Simulation summary

According to r2SCAN+rVV10, monoclinic Ba₂SnAs₂ [P2₁/c] has an E_f of -1.10 eV atom⁻¹. According to HSE06+D3, tetragonal Cu₂MgGeTe₄ [I4̄2m] has an E_f of -0.32 eV atom⁻¹. According to r²SCAN, grossular garnet Ca₃Al₂Si₃O₁₂ has an E_f of -3.31 eV atom⁻¹. In experiments on Ca3Al2Si3O12 (Ia-3d), the formation enthalpy is -6632.8 kJ/mol (grossular, 298 K, calorimetry). According to r²SCAN, orthorhombic CaCoC₂ [Amm2] has an E_f of -0.11 eV atom⁻¹. According to r²SCAN, monoclinic NaOCN [Cm] (nonmagnetic calculation) has an E_f of -1.05 eV atom⁻¹. According to r2SCAN+rVV10, cubic BaMoO₃ has an E_f of -2.72 eV atom⁻¹. Experimentally, it has a formation enthalpy of -2.543 eV per atom (give or take 0.031, at 298 K, by bomb calorimetry and emf). According to HSE06, monoclinic PdAl₁₅W₈O₄₈ [C2] has an E_f of -2.52 eV atom⁻¹. According to r2SCANh, MnCd8Ge7P16 [I-4] has an E_f of -0.15 eV atom⁻¹. According to r²SCAN, tetragonal La₂PtO₄ [I4/mmm] (nonmagnetic calculation) has an E_f of -2.77 eV atom⁻¹. At the r2SCAN+rVV10 level, orthorhombic La₅Bi₂Sb₂ [Cmce] shows an E_f of -1.24 eV atom⁻¹. According to r2SCAN+rVV10, beta-AgVO₃ [Cm] has an E_f of -1.90 eV atom⁻¹. At the r²SCAN level, hexagonal CaZrAu₂Ga₂ [P6̄m2] shows an E_f of -0.75 eV atom⁻¹. According to r²SCAN, hexagonal Pt₂Zn₃Sn₂ [P6₃/mmc] has an E_f of -0.47 eV atom⁻¹. According to r2SCAN+rVV10, monoclinic Y2O3 [C2/m] has an E_f of -3.90 eV atom⁻¹. Experimentally, Y2O3 (cubic, Ia-3) has a formation enthalpy of -1905 kJ/mol (thermochemical tables). At the r²SCAN level, orthorhombic Ru₃Rh [Pmmn] shows an E_f of 0.00 eV atom⁻¹. At the r2SCAN+rVV10 level, La3BiO2 [I4/mmm] shows an E_f of -2.46 eV atom⁻¹.